Computed values

Calculations on TbPO4 (space group I4_1/amd, #141) with r2SCAN, at 300 K with vibrations yield a mean atomic volume of 12.2 Å3/atom. Experimentally, TbPO4 (I41/amd) has a volume of 12.13 Å³/atom (diffraction).
With HSE06, we obtain for Na2Te (space group Fm-3m) a mean atomic volume of 32.3 Å3/atom. As measured, it has a volume of 32.42 Å³/atom (diffraction).
Calculations on BaV2O5(SeO3) (space group Pnma) with HSE06 yield a mean atomic volume of 14.5 Å3/atom. Measurements on it find a volume of 14.02 Å³/atom (296 K, diffraction).
Calculations on ZrGeTe4 (space group Cmc2_1, #36) with PBE0 yield a mean atomic volume of 31.6 Å3/atom. Experiment gives ZrGeTe4 (Cmc21) a volume of 29.04 Å³/atom (150 K, diffraction).
Calculations on LiNO3 (space group R-3c, #167) with MACE-MPA-0 (a learned potential that was trained on PBE), at its own relaxed structure and not DFT's yield a mean atomic volume of 10.3 Å3/atom.
With AM05, we obtain for B2 CsCl a mean atomic volume of 35.9 Å3/atom. In experiments on it, the volume is 34.84 Å³/atom (diffraction).
With MS2, we obtain for rhombohedral NiS a mean atomic volume of 14.2 Å3/atom. Experimentally, NiS (R3m) has a volume of 14.02 Å³/atom (diffraction).
With rev-vdW-DF2, we obtain for SmPd2Al3 (space group P6/mmm, #191) a mean atomic volume of 17.8 Å3/atom. Experiment gives it a volume of 17.76 Å³/atom (diffraction).
With optB88-vdW, we obtain for NdAlGe (space group I41md) a mean atomic volume of 22.4 Å3/atom.
Calculations on AgAuTe4 (space group P2/c, #13) with r2SCAN+rVV10, at 300 K with vibrations yield a mean atomic volume of 28.7 Å3/atom. Experimentally, AgAuTe4 (P2/c) has a volume of 27.81 Å³/atom (diffraction).
Calculations on HoRh (space group Pm-3m) with rev-vdW-DF2 yield a mean atomic volume of 19.3 Å3/atom. As measured, HoRh (Pm-3m) has a volume of 19.44 Å³/atom (diffraction).
Calculations on Na2MnGe2Se6 (space group I4/mcm, #140) with PBE0 yield a mean atomic volume of 28.2 Å3/atom. As measured, Na2MnGe2Se6 (I4/mcm) has a volume of 26.19 Å³/atom (153 K, diffraction).
Calculations on MnI2 (space group P-3m1, #164) with BLYP (remark: it relaxed far from the starting structure) yield a mean atomic volume of 65.4 Å3/atom.
Calculations on B-type Sm2O3 with PBE yield a mean atomic volume of 15.3 Å3/atom. When it is measured, the volume is 14.97 Å³/atom (diffraction).
With PBE, we obtain for SbSeI (space group Pnma, #62) a mean atomic volume of 36.1 Å3/atom. As measured, SbSeI (Pnma) has a volume of 31.15 Å³/atom (diffraction).
Calculations on Zn3In2S6 (space group P3m1) with rev-vdW-DF2 yield a mean atomic volume of 21.7 Å3/atom. Experimentally, it has a volume of 22.29 Å³/atom (diffraction).
Calculations on tetragonal Ta5Si3 with revTPSS yield a mean atomic volume of 15.6 Å3/atom. In experiments on it, the volume is 15.44 Å³/atom (diffraction).
Calculations on Bi2Mo3O12 (space group P21/c) with revPBE+D3 (remark: D3 may have made this false; it relaxed far from the starting structure) yield a mean atomic volume of 14.5 Å3/atom. As measured, it has a volume of 14.13 Å³/atom (296 K, diffraction).
With r2SCANh, we obtain for PbBi2S4 (space group Pnma, #62) (remark: it relaxed far from the starting structure) a mean atomic volume of 26.0 Å3/atom. In experiments on PbBi2S4 (Pnma), the volume is 25.03 Å³/atom (diffraction).
With vdW-DF-cx, we obtain for ferruccite (NaBF4) a mean atomic volume of 12.5 Å3/atom. Measurements on it find a volume of 12.11 Å³/atom (diffraction).
With PBE, we obtain for Mn5Si3-type Y5Si3 a mean atomic volume of 24.7 Å3/atom.
With optB88-vdW, we obtain for NaV2O4 (space group C2/c, #15) a mean atomic volume of 11.3 Å3/atom. Experimentally, it has a volume of 11.58 Å³/atom (293 K, diffraction).
With vdW-DF2, we obtain for Zn2P2S6 (space group C2/m, #12) a mean atomic volume of 22.3 Å3/atom.
Calculations on chalcopyrite AgGaS2 (space group I-42d, #122) with rVV10 yield a mean atomic volume of 22.4 Å3/atom. Measurements on it find a volume of 21.30 Å³/atom (diffraction).
With vdW-DF3-opt2, we obtain for PrScO3 (space group Pnma, #62) a mean atomic volume of 13.1 Å3/atom. In experiments on it, the volume is 13.01 Å³/atom (298 K, diffraction).
Calculations on C14 TaFe2 with HSE06+D3 yield a mean atomic volume of 13.6 Å3/atom.
With r2SCAN, we obtain for Heusler Ru2VSi a mean atomic volume of 12.9 Å3/atom.
Calculations on Na3MoO4Cl (space group P4/nmm, #129) with PBEsol yield a mean atomic volume of 16.6 Å3/atom. Measurements on it find a volume of 16.66 Å³/atom (296 K, diffraction).
Calculations on HoPt3 (space group Pm-3m) with r2SCAN+rVV10 yield a mean atomic volume of 16.7 Å3/atom. In the lab, it shows a volume of 16.78 Å³/atom (diffraction).
Calculations on ZrSi2 (space group Cmcm) with r2SCAN yield a mean atomic volume of 16.7 Å3/atom. When it is measured, the volume is 16.71 Å³/atom (diffraction).
With revTPSS, we obtain for SrHI3O9 (space group P2_1/c, #14) a mean atomic volume of 15.1 Å3/atom.
With PBE0, we obtain for C15 TaCo2 (space group Fd-3m) a mean atomic volume of 13.6 Å3/atom. Experiment gives it a volume of 12.59 Å³/atom (diffraction).